YCdInO4 [R3m], at 7.5 GPa by DFT (PBEsol) => calculated band gap 1.16 eV
fcc Pt by DFT (PBEsol) => volume 15.0 Å³/atom; vs lab value: volume 15.09 Å³/atom (diffraction)
KLiH2Te2 [Pm], -0.8% uniaxial strain along [001] by optB88-vdW => mean electron mass 0.52 m_e
CdZnO2 [P3m1] by r2SCAN meta-GGA => volume 13.9 Å³/atom
AlTaO4 [P-4m2] by DFT (PBEsol) => volume 9.8 Å³/atom; vs lab value: AlTaO4 (C2/m): volume 11.73 Å³/atom (diffraction)
InGaN2 [P3m1] by DFT (PBEsol) => density 6.586 g/cm³, mean distance to the nearest neighbour 1.993 Å, lattice constant a 3.354 Å, lattice constant c 5.500 Å, mean distance from the N site to its 4 nearest neighbours 2.059 Å
NbAs [I41md], +2% biaxial strain in the (110) plane, other dimensions held by DFT (PBEsol) => mean distance to the nearest neighbour 2.620 Å, shortest distance from Nb to its first shell of neighbours 2.620 Å, longest distance from Nb to its first shell of neighbours 2.665 Å
Fe6GaSn [P-6m2] by r2SCAN meta-GGA (remark: doubtful: it includes the strain energy of another functional's geometry) => energy of formation 0.04 eV/atom
Pt3Ni5Ge3Si5 [Pm], +0.5% biaxial strain in the (001) plane by BLYP => density of states within about 0.4 eV of the Fermi level 0.297 states/eV per atom
CsLiMoO4 [Cm] by DFT (PBEsol) (remark: doubtful) => hole mass (harmonic mean over directions) 7.274 m_e
ZrPtGe [F-43m] by AM05 => volume 19.3 Å³/atom; vs lab value: ZrPtGe (Pnma): volume 16.91 Å³/atom (295 K, diffraction)
InGaAlAs3 [P3m1] by HSE06 hybrid DFT => calculated smallest direct gap 0.829 eV
InGaAl2P4 [P3m1], +1.5% biaxial strain in the (0001) plane by GFN1-xTB (tight binding) => energy relative to the unstrained cell 4.453 meV/atom, mean in-plane stress, positive in tension 2.033 GPa
B2 CoAl [Pm-3m] by DFT (PBE) (remark: without LO-TO splitting) => top optical phonon 327 cm-1
GeSi9 [I-4m2] by MACE-MPA-0 (machine-learned potential) (remark: without LO-TO splitting) => top optical phonon 417 cm-1
CsPbClBr2 [P4/mmm] by PET-OMAD-S (machine-learned potential) => shear modulus (Hill average) 7.70 GPa, Young's modulus (Hill average) 20.67 GPa, elastic constant C11 51.85 GPa, elastic constant C12 5.74 GPa, elastic constant C13 7.04 GPa, elastic constant C33 53.87 GPa